DFT results

r2SCAN run on EuZnGe (P6₃/mmc) finished: magnetic moment = 2.34 μB per atom [experiment: saturation moment per atom = 2.333 μB (hexagonal ZrBeSi-type, single crystal, in a saturating field, 1.8 K, SQUID magnetometry)]
r2SCAN run on KLaCu2As2 (P-3m1) finished: cell volume per atom = 23.2 Å^3/atom
r2SCAN run on johannsenite (CaMnSi₂O₆), (110) facet finished: valence band maximum below the vacuum level = 5.29 eV
r2SCAN run on triclinic CaSi₂O₅(211) surface finished: valence band maximum below the vacuum level = 6.77 eV
G₀W₀@r2SCAN (with r2SCAN's spin-orbit coupling added) run on MgGa₂SnN₄ (I-42m) finished: calculated spin-orbit-corrected G0W0 minimum direct gap = 2.62 eV, calculated minimum direct gap minus fundamental gap from G0W0 with spin-orbit coupling = 0.00 eV
diffusion Monte Carlo on cohesion (with LDA's fixed nodes) run on Y(OH)₂Cl (P2₁/m) finished: DMC atomization energy per atom = 5.00 eV atom⁻¹
r2SCAN run on Hf₅AgBi₃(0001) surface (P6₃/mcm) finished: surface energy = 1.29 J/m2
derived from the RPA on formation and cohesion (on r2SCAN's orbitals) run on CaSn(BO₃)₂ (R-3) finished: RPA formation energy per O atom = -4.47 eV
r2SCAN run on PbSiF6 (R-3m) finished: K0 = 74 GPa
r2SCAN run on V₄SiC₂ (Cmcm) finished: K0 = 242 GPa
r2SCAN run on sodium thioarsenate (Na₃AsS₄) (I-43m) finished: shear modulus μ = 5 GPa, modulus of elasticity in tension = 15 GPa
r2SCAN run on BiScO₄ (Cmmm) finished: ΔEf = -2.14 eV atom⁻¹
diffusion Monte Carlo on cohesion (with LDA's fixed nodes) run on CsCa(NO₂)₃ (R3) finished: DMC atomization energy per atom = 4.03 eV atom⁻¹
r2SCAN+rVV10 run on Li₂Zn(CO₃)₂ (R-3) finished: ρ_calc = 3.38 g/cc, energy relative to the most stable decomposition products = 17 meV per atom, E_coh per atom = 5.24 eV atom⁻¹
HSE06 run on ZnSnSbP (Cc) finished: calculated band gap = 0.93 eV
r2SCAN+rVV10 run on AgSbTe (C2/m) finished: shear modulus μ = 16 GPa, modulus of elasticity in tension = 42.2 GPa